First-principles data

Formula  Space group  System  expt.  Functional  Remark  Computed E_g (direct) [eV]
Zn8SeTe7  P3m1  -  -  GW (G0W0@r2SCAN)  -  1.863
LaF2I  R-3m  -  -  DD-RSH-CAM  -  6.106
Al3BGaP5  R3m, No. 160  constrained to the GaAl3BAs5 lattice  -  DFT (LDA)  -  0.704
2H-SiC  P63mc  -1.6% uniaxial strain along [1-100]  unstrained SiC (3C, F-43m): smallest direct gap = 6.0 eV (298 K)  B1WC  -  5.056
NaKH2  R3m  -  -  DFT-r2SCAN  -  3.782
CaV2O6  C2/m  -  -  DFT-HSE06  -  4.507
O4PdSe  C2/c, No. 15  [100] axis strained by +3.6%, remaining dimensions unchanged  -  DFT-HSE06  -  3.398
BiKTe2  R3m, No. 160  under 3 GPa  -  DFT-r2SCAN  -  1.881
BiCuS2  Pnma, No. 62  under uniaxial strain of -2.4% in the [001] direction  unstrained BiCuS2 (Pnma): band gap = 1.65 eV (approximate value)  sX-LDA  -  1.397
GePtS3Se  C2/m, No. 12  -  -  DFT-HSE06  -  1.498
La3YAl4S12  Pm  -  -  DSH  -  3.596
CaO6Sn2Sr  Imm2, No. 44  constrained to the SrPbSn2O6 lattice  -  SCAN  -  2.388
Ba4N2FBr  R-3m  -  -  r2SCAN+SOC  -  1.238
wurtzite TeZn  P6_3mc, No. 186  biaxially strained by +2.4% in the (10-10) plane  TeZn (P63mc): band gap = 2.3 eV (nanostructure, micro-photoluminescence of single nanowires at room temperature)  mBJ  -  2.182
zinc-blende OZn  -  -  band gap = 3.27 eV (zinc blende)  HISS  -  3.348
MgNa2Se4Sn  I-4, No. 82  under 1 GPa  -  DFT-PBEsol  doubtful: it relaxed to a cell whose proportions differ from the given one's by over 8%  1.573
Be2Cd3Se5  R3m, No. 160  constrained to the Be2Zn3Se5 lattice  -  DD-r2SCANH  -  2.746
AsBrZn2  I-42d, No. 122  -  -  optPBE-vdW  -  1.056
GaN6Sc2Y3  P3m1, No. 156  -  -  DFT (LDA)  -  0.812
O2S  P2_1, No. 4  under 6 GPa  -  HSE06+D3  -  4.035
Al2Se5  C2/m, No. 12  [010] axis strained by -3%, remaining dimensions unchanged  -  DFT (LDA)  -  1.615
CsKNaP  P-3m1, No. 164  -  -  DFT (LDA)  doubtful: it relaxed to a cell whose proportions differ from the given one's by over 8%  0.594
NaNbO4Rb2  I-42m, No. 121  -  -  sX-LDA  -  4.758
Fr2KYI6  Fm-3m  -  -  HISS  -  4.769